Simulation summary

According to r²SCAN, Ag8Al (space group C2/m) has a calculated energy gap of 0.0 eV.

At the HSE12s level, PbH3F (space group Pnma) shows a calculated energy gap of 5.7 eV.

At the HISS level, K2TaAlO6 (space group Fm-3m) (-3% strain applied along the [001] axis) shows a calculated energy gap of 0.0 eV.

According to DD-r²SCANH, high-temperature barium metasilicate (at 6 GPa) has a calculated energy gap of 8.5 eV.

According to DD-r²SCANH, KLaO2 (space group P63/mmc) (keeping the KYO2 lattice) has a calculated energy gap of 5.9 eV.

According to r²SCAN0, Al2B6N5P3 (space group P3m1) (-1% strain applied along the [1-100] axis) has a calculated energy gap of 1.6 eV.

According to HSE06, NaLiBeGeSe4 (space group I-4) has a calculated energy gap of 3.1 eV.

At the r²SCAN level, calcium carbide-II (space group C2/c) (keeping the EuC2 lattice) shows a calculated energy gap of 2.4 eV.

According to HSE06@PBE, a 2D form of arsenic triselenide (As2Se3) (biaxially strained in plane by +1.2%) has a calculated energy gap of 1.1 eV.

According to HSEsol, TiZn2Al5 (space group C2/m) ((010)-plane biaxial strain: +2%, cell clamped out of plane) has a calculated energy gap of 0.0 eV.

At the PBEsol+DMFT level, PdIn2SnO6 (space group R3) shows a calculated energy gap of 1.5 eV.

According to HSE06, UO3 (space group P212121) has a calculated energy gap of 4.0 eV. Measurements on UO3 (Pm-3m) find a band gap of 2.17 eV (experimental value quoted from Idriss).

According to HSE06+D3(BJ), Ge3SSe3Te2 (space group P3m1) ((0001) in-plane biaxial strain of -2.4%) has a calculated energy gap of 0.0 eV.

At the rSCAN level, Au6InSn (space group Cmmm) (under +0.75% shear between [100] and [010]) shows a calculated energy gap of 0.0 eV.

At the PBEsol level, TiMo3 (space group R-3m) shows a calculated energy gap of 0.0 eV.

According to HSE06, Ag2Li2TiS4 (space group I-42m) has a calculated energy gap of 2.9 eV.

According to HISS, CoRh6Ni (space group I4/mmm) (on the lattice of CoRh6Pt) has a calculated energy gap of 0.0 eV.

According to PBEsol+DMFT, Ba3SrCo2O9 (space group P-3m1) (keeping the Ba3SrIr2O9 lattice) has a calculated energy gap of 0.4 eV.

At the rVV10 level, C3H5N9 (space group P-1) shows a calculated energy gap of 3.0 eV.

According to HSE06, Ba2RuZnO6 (space group I4/mmm) (keeping the Sr2RuZnO6 lattice) (remark: doubtful) has a calculated energy gap of 0.6 eV.

According to HSE12+SOC, PtAg3 (space group P63/mmc) (relaxed from Cmcm) has a calculated energy gap of 0.0 eV.

At the MS-B86bl level, tantalum diarsenide (TaAs2) (space group C2/m) ((001)-plane biaxial strain: +2%, cell clamped out of plane) shows a calculated energy gap of 0.0 eV.

According to HSE06, ordered AuAl0.5Ga0.5O2 (space group R-3m) (keeping the Ag2AlGaO4 lattice) has a calculated energy gap of 1.3 eV.

At the PBEsol level, La2W2C3 (space group C2/m) shows a calculated energy gap of 0.0 eV.